Simulation summary

compound	symmetry	case	lab value	method	remark	result
AgCu2I2Br2	P-42m, tetragonal	m/n superlattice, m = 2, n = 2	-	DFT-PBEsol	-	E_f -0.4 eV per atom
NbMoW6	Pmmn, orthorhombic	m/n superlattice, m = 2, n = 2	-	DFT-PBEsol	-	volume 16 A^3/atom
Ir2Co3	I4/mmm, tetragonal	-	-	DFT-PBEsol	-	density 15.72 g/cm3; average nearest-neighbor distance ⟨dNN⟩ 2.510 angstrom; a-axis length 2.604 angstrom; length of lattice vector c 17.48 angstrom; average distance d_avg from Co to the 12 nearest atoms 2.550 angstrom
L12-ordered CoPt3	-	-	a = 3.831 Å (Cu3Au (L1_2) type, ordered at 700 C)	DFT-PBEsol	-	density 19.07 g/cm3; average nearest-neighbor distance ⟨dNN⟩ 2.707 angstrom; a-axis length 3.828 angstrom; average distance d_avg from Co to the 12 nearest atoms 2.707 angstrom
TaTeS3	Ama2, orthorhombic	-	-	PET-MAD-S 1.6 (machine-learned potential)	-	volume 28 A^3/atom
MnCu2Ag2ZnAl2	P4/mmm, tetragonal	m/n superlattice, m = 2, n = 2	-	DFT-PBEsol	-	volume 14 A^3/atom
ordered InSb0.5As0.5	Cm, monoclinic	-	-	LAK	-	E_f -0.4 eV per atom
CsRbCd2SbBi	Pma2, orthorhombic	m/n superlattice, m = 2, n = 2	-	OFR2	-	calculated bandgap energy 0.0 eV
TaRuCoAl	F-43m, cubic	-	-	SOGGA	-	volume 14 A^3/atom
ordered BaAg2ZnSi0.5Ge0.5	Pmn2_1, orthorhombic	m/n superlattice, m = 2, n = 2	-	DFT-PBEsol	-	E_f -0.2 eV per atom
powellite (CaMoO4)	-	-	volume 12.99 Å³/atom (298 K, diffraction)	PET-OMat-S (machine-learned potential)	-	volume 13 A^3/atom
ordered Ti2Al0.5Ga0.5O	P-6m2, hexagonal	m/n superlattice, m = 1, n = 1	-	DFT (LDA)	-	electronic DOS in a window of about ±0.4 eV centered on the Fermi energy 0.625 states/eV per atom
hexagonal close-packed Al	-	-	-	MVS	-	electronic DOS in a window of about ±0.4 eV centered on the Fermi energy 0.361 states/eV per atom
In2Se	R-3m	-	-	PET-MAD-S 1.6 (machine-learned potential)	-	volume 28 A^3/atom
YLu	P-3m1	2 + 2 superlattice	-	DFT-HSE06	-	bulk elastic modulus 42 GPa
ordered Hf0.25Ti0.25Zr0.5TaGe	P4mm, tetragonal	m/n superlattice, m = 1, n = 1	-	DFT-r2SCAN	-	volume 18 A^3/atom
ordered KAl0.5In0.5Sb	Cm, monoclinic	m/n superlattice, m = 3, n = 3	-	DFT-HSE06	-	E_f -0.4 eV per atom
ordered In2Te0.25Se0.25S0.5	Pmm2, orthorhombic	m/n superlattice, m = 2, n = 2	-	DFT-HSE06	doubtful	electronic DOS in a window of about ±0.4 eV centered on the Fermi energy 0.216 states/eV per atom
ZrSeHI	-	freestanding sheet	-	HLE17	doubtful	E_vac − E_VBM 6.1 eV
InIr5	P-3m1	-	-	MS-PBEl	doubtful: it includes the strain energy of another functional's geometry	E_f 0.2 eV per atom
ordered Si0.5Ge0.5S2	P-3m1, trigonal	m/n superlattice, m = 2, n = 2	-	r2SCAN+D3(BJ)	-	E_f -0.5 eV per atom
Co2AsTe2	-	freestanding sheet, two monolayers stacked with a 180° twist, tellurium above tellurium	-	r2SCAN+D3(BJ)	-	electron work function 4.7 eV
Ru2NiPt8Au	Pmm2, orthorhombic	m/n superlattice, m = 2, n = 2	-	DFT-r2SCAN	doubtful	E_f 0.1 eV per atom
Ge2BiAsSe2	Cm, monoclinic	m/n superlattice, m = 1, n = 1	-	rev-vdW-DF2	-	volume 27 A^3/atom
ZrNi2Si2	I4/mmm	-	-	DFT-PBEsol	-	electronic DOS in a window of about ±0.4 eV centered on the Fermi energy 0.598 states/eV per atom
MnFeCo	Cmme, orthorhombic	m/n superlattice, m = 2, n = 2	-	MEAM (force field)	-	bulk elastic modulus 177 GPa
CrTi2HfC2N2	Cm, monoclinic	m/n superlattice, m = 2, n = 2	-	PBEsol+DMFT	-	maximum long-time d-shell magnetic moment in the paramagnetic phase 1.726 Bohr magnetons; largest instantaneous d-shell moment m_inst 2.430 Bohr magnetons
HfZrSe2Te2	P-3m1	2 + 2 superlattice	-	DFT (LDA)	doubtful: it includes the strain energy of another functional's geometry	E_f -1.1 eV per atom
Mg4Y6AlZn	P2/c, monoclinic	m/n superlattice, m = 2, n = 2	-	WC	-	calculated bandgap energy 0.0 eV
SrCuAlN	P4/nmm, tetragonal	-	-	DFT-HSE06	-	volume 17 A^3/atom
W4BC	P2/c, monoclinic	m/n superlattice, m = 1, n = 1	-	DFT-r2SCAN	-	average distance d_avg from C to the 6 nearest atoms 2.122 angstrom; average distance d_avg from B to the 6 nearest atoms 2.150 angstrom
ordered Mg0.5Cd0.5Te0.5Se0.5	P4/mmm, tetragonal	m/n superlattice, m = 3, n = 3	-	DFT-PBEsol	-	volume 24 A^3/atom